Calculated properties

mBJ run on BaNCTeCl [No. 11], -1.2% isotropic strain within the (100) plane finished: me* = 1.86 m₀
rVV10 run on Sn3ZrSe8 [No. 164], +1.5% biaxial (0001) strain at constant perpendicular cell length finished: computed min. direct gap = 0.476 eV
r2SCAN run on PbCdSi2O7 [No. 5] finished: directionally averaged hole effective mass (harmonic mean) = 1.616 m₀
PBE run on PbSi4C5 [No. 160], -1.2% isotropic strain within the (0001) plane finished: computed min. direct gap = 0.765 eV
HSE06@PBE run on monoclinic ZrO2 [P21/c], at 12 GPa finished: computed min. direct gap = 6.163 eV; vs experiment: ZrO2 (monoclinic, P21/c) at ambient pressure: smallest direct gap = 5.3 eV (electron energy loss spectroscopy)
PBEsol run on Sn2Cu3Ag3 [No. 25], +0.75% isotropic strain within the (100) plane (remark: doubtful) finished: E_strained − E_unstrained = 1.067 meV/atom
SevenNet-l3i5 (machine-learned potential) run on Al3InN4 [No. 156] finished: ΔHf = -1.0 eV/atom
PBE run on W4Se3Te5 [No. 156] finished: computed min. direct gap = 0.882 eV
PBE run on WMo3Te8 [No. 44] (remark: doubtful) finished: me* = 0.51 m₀
PBE+D3 run on HgPbO2 [No. 51] (remark: doubtful: it includes the strain energy of another functional's geometry) finished: ΔHf = -0.6 eV/atom
PET-MAD-S 1.6+D3(BJ) (machine-learned potential) run on Si2CGe [No. 122] finished: V/N = 15 Å³ per atom
PBE+U run on MnNb4Ba5O15 [No. 166] finished: ΔHf = -3.2 eV/atom
PBEsol+D3(BJ) run on AlGa2N3 [No. 9] (remark: doubtful: it includes the strain energy of another functional's geometry) finished: ΔHf = -0.9 eV/atom
PBEsol run on TiO2 [Pca21], on the lattice of HfO2 finished: Ti-site bond length averaged over the 7 nearest neighbours = 2.140 angstrom
r2SCAN run on C15 ScAl2 [Fd-3m], at 10 GPa (remark: without LO-TO splitting) finished: highest Γ-point phonon frequency = 544 cm-1
PBEsol run on half-Heusler yttrium platinum antimonide, -2% isotropic strain within the (001) plane finished: V/N = 23 Å³ per atom; vs experiment: unstrained YPtSb (F-43m): volume = 23.05 Å³/atom (diffraction)